Simulation summary

* GaAlPAs (No. 156), In atom occupying a Ga lattice site (InGa) (next to 3 As and 1 P), on 1 of 8 sublattice sites: r2SCAN unit-cell parameter a 3.947 Å, unit-cell parameter c 12.98 Å, mean distance between the dopant and its 4 nearest neighbours 2.545 Å, lattice volume change on a per-atom basis 1.488 %
* WMoS2Se2 (P-6m2): PBE+D3(BJ) unit-cell parameter a 3.210 Å, unit-cell parameter c 12.45 Å
* Hf3ZrN4 (No. 221), Ta atom occupying a Zr lattice site (TaZr), on 1 of 4 sublattice sites: PBE unit-cell parameter a 4.538 Å, mean distance between the dopant and its 6 nearest neighbours 2.242 Å, lattice volume change on a per-atom basis -0.789 %
* InAu3O2 (Pmma): PBE unit-cell parameter a 7.659 Å, cell length b 6.240 Å, unit-cell parameter c 5.057 Å, volumetric mass density 10.14 g cm⁻³, average distance from each atom to its closest neighbor 2.115 Å, average nearest-neighbor distance around Au (CN = 2) 2.069 Å
* ZnAl2 (No. 71): PBEsol unit-cell parameter a 2.776 Å, cell length b 3.952 Å, unit-cell parameter c 8.593 Å, volumetric mass density 4.205 g cm⁻³, average distance from each atom to its closest neighbor 2.776 Å, closest atom–atom distance 2.776 Å
* Ti3Mo3C4Si2 (No. 156): PBEsol unit-cell parameter a 3.040 Å, unit-cell parameter c 17.50 Å
* orthorhombic SrZrO3 (No. 62): PBEsol unit-cell parameter a 5.816 Å, cell length b 8.163 Å, unit-cell parameter c 5.758 Å [experimental value: a = 4.101 Å (perovskite, on the paper's own axes)]
* Sb2Te3, Br atom occupying a Te lattice site (BrTe) (3-fold site) in a sheet, on 1 of 21 sublattice sites: r2SCAN unit-cell parameter a 4.332 Å, vertical distance between the top and bottom atoms 7.319 Å, mean distance between the dopant and its 3 nearest neighbours 3.123 Å, change in the in-plane area per atom 1.765 %
* Si3C (P-4m2), As substituting for Si (next to 4 Si), under +1.2% of biaxial strain in the (001) plane, 1 in 24: PBEsol unit-cell parameter a 3.454 Å, unit-cell parameter c 4.953 Å, mean distance between the dopant and its 4 nearest neighbours 2.338 Å, lattice volume change on a per-atom basis -0.179 %
* beta-GaN, O atom occupying a N lattice site (ON), on 1 of 16 sublattice sites: PBE unit-cell parameter a 4.570 Å, mean distance between the dopant and its 4 nearest neighbours 2.058 Å, lattice volume change on a per-atom basis 1.389 %
* Y4P2Se3 (No. 215): PBE unit-cell parameter a 6.614 Å, volumetric mass density 3.757 g cm⁻³, average distance from each atom to its closest neighbor 2.754 Å, average nearest-neighbor distance around Se (CN = 4) 2.803 Å
* Sc5InN6 (No. 164): PBEsol unit-cell parameter a 3.187 Å, unit-cell parameter c 15.51 Å
* Sr2CoH6 (No. 225), Sb atom occupying a Sr lattice site (SbSr), on 1 of 8 sublattice sites: PBE unit-cell parameter a 7.530 Å, mean distance between the dopant and its 12 nearest neighbours 2.830 Å, lattice volume change on a per-atom basis 4.033 %
* YTaO4 (No. 4), F atom occupying an O lattice site (FO) (next to 2 Ta), 12.5% F substitution: PBEsol unit-cell parameter a 5.237 Å, cell length b 5.215 Å, unit-cell parameter c 5.386 Å, mean distance between the dopant and its 2 nearest neighbours 2.224 Å, lattice volume change on a per-atom basis 3.068 %
* C40 NbSi2 (P6222), V substituting for Nb, 16.7% V: PBEsol unit-cell parameter a 4.730 Å, unit-cell parameter c 6.536 Å, mean distance between the dopant and its 10 nearest neighbours 2.648 Å, lattice volume change on a per-atom basis -2.018 %
* SrCu2O2 (No. 141): PBEsol unit-cell parameter a 5.419 Å, unit-cell parameter c 9.779 Å, volumetric mass density 5.706 g cm⁻³, average distance from each atom to its closest neighbor 1.953 Å, average nearest-neighbor distance around Sr (CN = 6) 2.617 Å [experimental value: a = 5.469, c = 9.826 Å (powder), density 5.51 g/cm³ (single crystal, direct density measurement)]
* TaInS2 (No. 187): PBE unit-cell parameter a 3.326 Å, unit-cell parameter c 8.948 Å, volumetric mass density 6.972 g cm⁻³, average distance from each atom to its closest neighbor 2.585 Å, closest atom–atom distance 2.478 Å
* BaGe (No. 63), K atom occupying a Ba lattice site (KBa), on 1 of 16 sublattice sites: LDA unit-cell parameter a 4.944 Å, cell length b 11.80 Å, unit-cell parameter c 4.162 Å, mean distance between the dopant and its 15 nearest neighbours 3.766 Å, lattice volume change on a per-atom basis -0.122 %
* Ga2AsSb (P3m1): PBE unit-cell parameter a 4.227 Å, unit-cell parameter c 6.966 Å, volumetric mass density 5.179 g cm⁻³, average distance from each atom to its closest neighbor 2.553 Å, closest atom–atom distance 2.509 Å
* CrMoO6 (No. 6): PBE+D3(BJ) (remark: doubtful) unit-cell parameter a 4.241 Å, unit-cell parameter c 4.945 Å
* Ga5AlP6 (C222), Si substituting for P (next to 4 Ga), 1 in 12: r2SCAN unit-cell parameter a 5.444 Å, cell length b 16.55 Å, unit-cell parameter c 5.449 Å, mean distance between the dopant and its 4 nearest neighbours 2.389 Å, lattice volume change on a per-atom basis 0.730 %
* SnPb3Te4 (No. 160): PBEsol unit-cell parameter a 9.042 Å, unit-cell parameter c 11.07 Å
* PbFBr (No. 129), I atom occupying a Br lattice site (IBr), on 1 of 8 sublattice sites: PBEsol unit-cell parameter a 4.148 Å, unit-cell parameter c 7.707 Å, mean distance between the dopant and its 13 nearest neighbours 3.484 Å, lattice volume change on a per-atom basis 2.345 %
* Zn6S3SeTe2 (No. 156), Sb atom occupying a S lattice site (SbS) (site 1 of 3), on 1 of 9 sublattice sites: PBE unit-cell parameter a 4.065 Å, unit-cell parameter c 20.17 Å, mean distance between the dopant and its 4 nearest neighbours 2.574 Å, lattice volume change on a per-atom basis 1.679 %